Calculated properties

Within HISS, LaIr2GeSi (I4mm) is found to have an average DOS within approximately ±0.2 eV of the Fermi level of 0.224 states/eV per atom. Within DFT-r2SCAN, a Bi substitutional on Fe (site 1 of 2) in ferrosoferric oxide (Amm2) (substituted fraction x = 1/18) is found to have a lattice parameter a of 9.904 Å, a unit-cell edge length b of 2.847 Å, a cell parameter along the c axis of 9.877 Å, a mean distance between the dopant and its 6 nearest neighbours of 2.330 Å and a relative change in volume per atom of 3.532 %. Within DFT-PBEsol, a neutral Mg vacancy in MgScPd6 (P4/mmm) (32-atom cell, from the pure elements) is found to have a formation energy E_f of 3.42 eV. Within DFT-HSE06, Hf6VAs2 (P-62m) is found to have a calculated band gap of 0.00 eV. The (100) face of BaIrNiSi2 (I-4m2) (8.0 Å slab) was studied in DFT-PBEsol, where its vacuum work function equals 3.24 eV. Within DFT (LDA), the (010) face of Pb3SeTe2 (C2/c) (6.7 Å slab) (remark: doubtful: it includes the strain energy of another functional's geometry) is found to have a specific surface energy of 0.61 J/m^2. Within TM, YDS (P4_32_12) is found to have an atomic volume of 12.2 Å3/atom. As measured, Y2Si2O7 (C2/m) has a volume of 12.92 Å³/atom (280 K, diffraction). Within DFT-r2SCAN, the (100) face of SrAuIn (Pnma) (15.3 Å slab) is found to have a vacuum work function of 3.78 eV.